Computed values

1T-GeS₂ by r2SCAN+rVV10 -> V/N 19.7 Å^3/atom [measured: GeS2 (I-42d): volume = 22.88 Å³/atom (diffraction)]
AuLaGe₂ [R3̄m, no. 166] by r²SCAN -> min. optical phonon freq. at Γ (imag. as negative) 93.31 cm^-1, phonon-limited basal-plane resistivity at room temperature 26.22 uOhm cm, c-axis electron-phonon resistivity at room temperature 35.49 uOhm cm, electron-phonon coupling parameter 0.251, electron mean free path at room temperature 12.98 nm
BaLaZn2Si2 [C2/m] by TM -> N(E) within ~0.4 eV of EF 0.527 states/eV per atom
AlAgAuY [Imm2, no. 44] by HISS -> N(E) within ~0.4 eV of EF 0.300 states/eV per atom
Nb₅Ta [Cmmm, no. 65] by r²SCAN -> V/N 18.0 Å^3/atom
BI₃ [P6₃/m, no. 176], at 8 GPa by TM -> calculated VBM–CBM gap 1.80 eV
Rh₆LuY₂Ca₃ [Cmmm, no. 65] by PBEsol -> E_f -0.57 eV/atom
LaNa₂O₆I [R3̄, no. 148] by r²SCAN -> V/N 13.8 Å^3/atom
BAl₃N₂P₂ [P3m1, no. 156] by HISS -> calculated VBM–CBM gap 0.00 eV
Zn₂CdRbKSe₄ [Cm, no. 8] by AM05 (remark: doubtful: it includes the strain energy of another functional's geometry) -> E_f -0.82 eV/atom
stannite-type SnHgCu₂Te₄, [110]–[001] shear strain: +2.25% by MACE-MPA-0 (machine-learned potential) -> E(ε) − E(0) 1.066 meV atom⁻¹, tangential stress 0.485 GPa
SnAg₃ [Pmm2, no. 25] by SCAN (remark: doubtful) -> mean Fermi speed 10.17 10⁵ m/s